[LDA] S (No. 154): calculated lowest direct bandgap = 1.939 eV
[PBEsol] ordered Si0.5Ge0.4Sn0.1 (No. 160): V/N = 22 A^3/atom
[LDA] WSSe (No. 187), under biaxial strain of -1% in the (0001) plane: average electron effective mass = 0.42 m0
[PBE] CuBiSe2 (R3m): E_f = -0.1 eV/atom [lab value: CuBiSe2 (phase not stated): formation enthalpy -105.9 kJ/mol (298 K, EMF)]
[PBE] cuprite (Cu2O): calculated E_g = 0.5 eV [lab value: band gap 2.1 eV (298 K)]
[r2SCAN] CrHfN2 (No. 123): bulk elastic modulus = 249 GPa
[HSE03] La2S3 (No. 62): calculated lowest direct bandgap = 1.388 eV [lab value: La2S3 (γ, Th3P4-defect structure, I-43d): optical gap 2.9 eV]
[optB88-vdW] ZrWMo2S8 (No. 25), -1% uniaxial deformation along [100]: ΔE vs. the undeformed cell = 1.043 meV per atom, uniaxial tensile stress (negative in compression) = -1.798 GPa
[PBEsol] ordered In0.75Ga0.25Te (No. 97): E_f = -0.2 eV/atom
[PBE+U] CrVMoO7 (No. 2): V/N = 15 A^3/atom [lab value: volume 13.93 Å³/atom (293 K, diffraction)]
[PET-OMAD-S (machine-learned potential)] CaZn2Si2 (P4/nmm): V/N = 18 A^3/atom
[HSE06@PBE] zinc-blende AlP (No. 216): calculated E_g = 2.3 eV [lab value: band gap 2.45 eV (300 K, indirect absorption edge)]
[PBE] Sc2Ge2Te5 (P-3m1), at 4 GPa (remark: doubtful: the gap is so narrow that the bands may be inverted): average electron effective mass = 0.41 m0
[r2SCAN] B4NPAs2 (No. 111): m_h* (harmonic average over directions) = 0.242 m0
[HSE06@PBE] ordered In0.5Ga0.5P0.625As0.375 (No. 1): calculated E_g = 1.0 eV
[LDA] ScAlO3 (No. 161) (remark: doubtful: it includes the strain energy of another functional's geometry): E_f = -3.6 eV/atom
[rev-vdW-DF2] SnSiC2 (P-6m2), on the lattice of GeSiC2 (remark: without LO-TO splitting): highest Γ-point phonon frequency = 1125 cm^-1
[rVV10] W2MoS6 (P3m1), -1.5% biaxial strain in the (0001) plane: ΔE vs. the undeformed cell = 7.139 meV per atom, mean in-plane normal stress in the tension-positive convention = -4.201 GPa
[PET-OMat-S (machine-learned potential)] Ni5Mg4Ga (P4/m) (remark: without LO-TO splitting): highest Γ-point phonon frequency = 325 cm^-1
[PET-OMAD-S (machine-learned potential)] Pb3S2Se (No. 139): bulk elastic modulus = 51 GPa
[PET-OMat-S (machine-learned potential)] Ag2Li4BiSb (No. 129): V/N = 19 A^3/atom
[PBEsol] NbN (No. 186): mean density of states in a window of roughly ±0.2 eV centred on E_F = 0.296 states/eV per atom, average Fermi velocity = 3.337 10⁵ m/s
[PET-OMAD-S (machine-learned potential)] HfCo6Ge6 (P6/mmm): V/N = 13 A^3/atom
[PBEsol] 2H-CuInO2 (P63/mmc), -0.8% biaxial strain in the (11-20) plane: V/N = 14 A^3/atom [lab value: unstrained CuInO2 (R-3m): volume 13.60 Å³/atom (diffraction)]
[mBJ] 39R-SiC: average electron effective mass = 0.52 m0 [lab value: SiC (α, P63mc): electron mass 0.6 m_e (averaged effective mass)]
[PET-OMAD-S (machine-learned potential)] ordered Ba0.5Sr0.5HfO3 (No. 123), under biaxial strain of -3% in the (110) plane: ΔE vs. the undeformed cell = 27.61 meV per atom, mean in-plane normal stress in the tension-positive convention = -11.09 GPa
[rev-vdW-DF2] HfSnO4 (No. 65): V/N = 13 A^3/atom
[BLYP] MnZn3 (No. 221) (remark: not the ground state): mean density of states in a window of roughly ±0.2 eV centred on E_F = 0.594 states/eV per atom, average Fermi velocity = 4.954 10⁵ m/s, spin polarization ratio near the Fermi energy = -33.52 %, maximum site-projected spin moment = 2.869 μB [lab value: MnZn3 (α): ordered moment 2.5 μB (for Mn, neutron diffraction)]
[HSE06] Cs2SnBr3I3 (No. 42), under biaxial strain of +2.25% in the (001) plane: calculated E_g = 1.4 eV [lab value: unstrained Cs2SnBr3I3 (cubic, Fm-3m): band gap 1.43 eV]
[LDA] AgScF4 (No. 166): calculated lowest direct bandgap = 2.322 eV
[PBEsol+D3] SrMgSe2 (No. 166), under biaxial strain of +0.75% in the (0001) plane: ΔE vs. the undeformed cell = 1.017 meV per atom, mean in-plane normal stress in the tension-positive convention = 0.750 GPa
[r2SCAN] LaNbSe6, 2D slab (remark: doubtful: it includes the strain energy of another functional's geometry): E_f = -1.0 eV/atom